Calculated properties

HfSeTe, 2D sheet, biaxial in-plane strain ε = +6%
functional: GGA-PBEsol
computed band gap: 0.4 eV

monoclinic SnHfSiO₆ in P2, at 1.5 gigapascals
functional: GLLB-SC
computed direct gap E_g,dir: 6.903 eV

tetragonal InAlPSb in P4̄m2, -3% axial strain in the [100] direction
functional: WC
lowest ω_opt(Γ) (< 0 if imaginary): 41.94 cm-1

cubic ordered Cd₀.₇₅Hg₀.₂₅S in P4̄3m
functional: GGA-PBEsol
ρ_calc: 5.563 g/cm³
mean NN distance: 2.523 angstrom
a: 5.837 angstrom
average distance from the S site to its 4 nearest neighbors: 2.527 angstrom

orthorhombic TaReMo₂P₄ in Pmm2, +1% (001) biaxial strain
functional: GGA-PBE
mean density of states in a window of roughly ±0.2 eV centred on E_F: 0.403 states/eV per atom
energy difference ΔE with respect to the unstrained lattice: 3.745 meV/atom
mean in-plane stress σ_∥ (positive = tensile): 3.988 GPa

orthorhombic EuLi₂Ag₃ in Cmmm
functional: SevenNet-0 (machine-learned potential)
ΔE_f: -0.3 eV per atom

alpha-MoB₂ in P6/mmm
functional: GGA-PBEsol
cell volume per atom: 9 Å3/atom
expt.: volume 8.36 Å³/atom (diffraction)

CdInAlSe₄, 2D sheet
functional: GGA-PBE
mean NN distance: 2.532 angstrom
vertical distance between the top and bottom atoms: 10.09 angstrom
a: 4.082 angstrom
average distance from the Se site to its first coordination shell: 2.627 angstrom

cubic RuRhAl₂ in Fm3̄m
functional: GGA-PBE
ΔE_f: -0.9 eV per atom

Ga2Al2P3As in Pm, +3.6% biaxial strain in the (100) plane
functional: PBE+D3(BJ)
cell volume per atom: 22 Å3/atom

orthorhombic TiGeO₄ in Cmmm, lattice fixed to that of SnGeO₄
functional: GGA-PBE
computed direct gap E_g,dir: 0.811 eV

SrTi2SnS6 in P4/mmm, at 2 GPa
functional: vdW-DF
computed band gap: 0.0 eV

trigonal Na₂F in P3̄m1
functional: r²SCAN
cell volume per atom: 19 Å3/atom

orthorhombic ordered Ge₀.₈Si₀.₂ in Imma, -0.75% (010) biaxial strain
functional: PET-MAD-S 1.6 (machine-learned potential)
cell volume per atom: 22 Å3/atom

orthorhombic ordered Zr₀.₂₅Ti₀.₇₅O₂ in Cmmm, [100], [010] shear strain component = +1.5%
functional: RPBE
hole effective mass (harmonic mean over directions): 2.870 m₀
energy difference ΔE with respect to the unstrained lattice: 0.233 meV/atom
shear stress τ: 0.587 GPa

rhombohedral Hf₅C₂N₃ in R3̄m
functional: PET-MAD-S 1.6 (machine-learned potential)
lowest ω_opt(Γ) (< 0 if imaginary): 72.33 cm-1

tetragonal Co₂NiPt in I4/mmm
functional: PET-OMat-S (machine-learned potential)
lowest ω_opt(Γ) (< 0 if imaginary): 149.5 cm-1

monoclinic PdNiGeSi in Pm
functional: LDA
mean density of states in a window of roughly ±0.2 eV centred on E_F: 0.257 states/eV per atom

NbWB2 in Amm2
functional: GGA-PBE
remark: doubtful: it includes the strain energy of another functional's geometry
ΔE_f: -0.6 eV per atom

Y2TiAlO6 in P4/mmm
functional: SevenNet-l3i5 (machine-learned potential)
ΔE_f: -3.1 eV per atom

monoclinic HfSi₂O₆ in C2
functional: GGA-PBE
electron effective mass: 0.55 m₀

TiZrO4 in P-4m2, on the lattice of HfZrO4
functional: GGA-PBEsol
mean NN distance: 2.008 angstrom
average distance from the Ti site to its 4 nearest neighbors: 1.985 angstrom

cubic CoPdAgIn in F4̄3m, at 4 gigapascals
functional: GGA-PBEsol
cell volume per atom: 15 Å3/atom

Ti2IrPtSi4 in Pm, +3% biaxial strain in the (100) plane
functional: LDA
mean density of states in a window of roughly ±0.2 eV centred on E_F: 0.521 states/eV per atom
energy difference ΔE with respect to the unstrained lattice: 22.35 meV/atom
mean in-plane stress σ_∥ (positive = tensile): 8.120 GPa

tetragonal BaSr₂Ru₃O₉ in P4/mmm, -2% axial strain in the [100] direction
functional: GGA-PBE
net magnetization: 0.4 μ_B/atom

Ge2SeTe in Cm, +2% biaxial strain in the (010) plane
functional: r²SCAN
distance from selenium to the furthest atom in its first coordination sphere: 3.350 angstrom
strain component in the direction normal to (010): -0.891 %

ZrWS₂Se₂, 2D sheet
functional: GGA-PBEsol
vacuum work function: 5.1 eV

hexagonal ScRu₂ in P6₃/mmc
functional: GGA-PBE
mean density of states in a window of roughly ±0.4 eV centred on E_F: 1.035 states/eV per atom

CoAl2 in P-3m1
functional: GGA-PBEsol
remark: without LO-TO splitting
ω_max(Γ): 349 cm-1

orthorhombic VSnS₄ in Cmmm
functional: PET-OMat-S (machine-learned potential)
remark: without LO-TO splitting
ω_max(Γ): 356 cm-1

orthorhombic TiVO₄ in Pnc2, -1.2% (100) biaxial strain
functional: GGA-PBEsol
a: 4.907 angstrom
length of lattice vector b: 4.424 angstrom
lattice parameter c: 5.374 angstrom
ρ_calc: 4.635 g/cm³
mean NN distance: 1.857 angstrom
distance from vanadium to the closest atom in its first coordination shell: 1.850 angstrom

tetragonal AlNbO₄ in P4̄m2
functional: MS2
ΔE_f: -2.7 eV per atom